With DFT-PBEsol, we obtain for BaSb₃ [P2₁/c] a transverse elastic wave velocity in the polycrystal of 1.310 km s⁻¹ and a Debye characteristic temperature from elastic data of 134.0 K. With WC, we obtain for LaAl₂Si₂ [P4/mmm] a computed energy band gap of 0.00 eV. With DFT-PBEsol, we obtain for ordered Zn₀.₈Hg₀.₂O [C2/m] an E_f of -1.10 eV per atom. With DFT-r2SCAN, we obtain for BeTl2GeTe4 [I-42m] (I-42m order with 33% unlike pairs) an average volume per atom of 30.1 A^3/atom. Calculations on CdIn₂CaCl₆ [R3] with DFT (LDA) yield an electron effective mass m* of 0.85 m₀. Calculations on MnCdS₂ [R3m] with DFT-r2SCAN (remark: not the ground state) yield a magnetization M of 1.25 μ_B/atom. Calculations on TaCo2Al [Fm-3m] (+0.5% biaxial strain in the (001) plane) with DFT-r2SCAN yield a computed energy band gap of 0.00 eV. With DFT-HSE06, we obtain for PtW₃ [Pm3̄n] ((001) plane strained biaxially by -1%) a N(E) within ~0.2 eV of EF of 0.644 states/eV per atom. Measurements on C20H18 (C2) find a volume of 9.16 Å³/atom (130 K, diffraction). With DFT (LDA), we obtain for C₂₀H₁₈ [C2] an average volume per atom of 8.1 A^3/atom. With EAM (force field), we obtain for W₅TaTi₂ [P4₂/mmc] a bulk elastic modulus of 229 GPa. With DFT-HSE06, we obtain for Ti₆O [P3̄1m] ((112̄0) plane strained biaxially by -2.4%) a N(E) within ~0.2 eV of EF of 0.449 states/eV per atom, an energy difference ΔE with respect to the unstrained lattice of 16.53 meV per atom and a mean in-plane stress (negative in compression) of -7.474 GPa. Calculations on rhombohedral S (under an applied pressure of 1.5 GPa) with rev-vdW-DF2 yield an electron effective mass m* of 0.65 m₀. Calculations on Li6PO5I [F-43m] (+3% biaxial strain in the (001) plane) with DFT-HSE06 yield an electron effective mass m* of 0.51 m₀. With MACE-MPA-0 (machine-learned potential), we obtain for ordered TiFeCoAl₀.₅Ga₀.₅ [P4̄m2] (cell parameters taken from Ti₂Fe₂Ir₂AlGa) a stiffness matrix element C44 of 95.20 GPa, a polycrystalline Poisson's ratio ν (Hill average) of 0.208, a speed of sound (longitudinal, polycrystalline) of 5.561 km s⁻¹, a transverse elastic wave velocity in the polycrystal of 3.376 km s⁻¹ and a Debye characteristic temperature from elastic data of 465.9 K. With DFT-PBEsol, we obtain for Hf5C4N [Immm] a bulk elastic modulus of 256 GPa. With MS-PBEl, we obtain for ordered Cd₀.₄Hg₀.₆S₀.₈Se₀.₂ [Imm2] (remark: doubtful: it includes the strain energy of another functional's geometry) an E_f of -0.29 eV per atom. With r2SCAN-L, we obtain for CaFe2C2 [I4/mmm] (at 6 GPa) an average volume per atom of 11.3 A^3/atom. With PET-OMat-S (machine-learned potential), we obtain for SnIr₂LaSi [I4mm] a frequency of the lowest Γ-point optical mode (negative values denote imaginary frequencies) of 99.59 cm^-1. With AM05, we obtain for PtYSiGe [Cm] a N(E) within ~0.4 eV of EF of 0.323 states/eV per atom. Calculations on NiPt₂Co₅ [R3m] with EAM (force field) yield a stiffness matrix element C44 of 53.60 GPa, a polycrystalline Poisson's ratio ν (Hill average) of 0.360, a speed of sound (longitudinal, polycrystalline) of 4.521 km s⁻¹, a transverse elastic wave velocity in the polycrystal of 2.114 km s⁻¹ and a Debye characteristic temperature from elastic data of 309.0 K. Calculations on HgK₂Rb₂P₂ [R3̄m] with DFT-PBEsol yield a frequency of the lowest Γ-point optical mode (negative values denote imaginary frequencies) of 43.41 cm^-1. With mTASK, we obtain for BiHgSrNa [F4̄3m] a computed energy band gap of 1.48 eV. Calculations on KLi₂ICl₂ [I4̄2m] (cell parameters taken from Li₂TlICl₂) with DFT (LDA) (remark: doubtful) yield a directionally averaged hole effective mass (harmonic mean) of 1.666 m₀. Calculations on RuCaC [P4/nmm] with DFT-HSE06 yield a bulk elastic modulus of 65 GPa.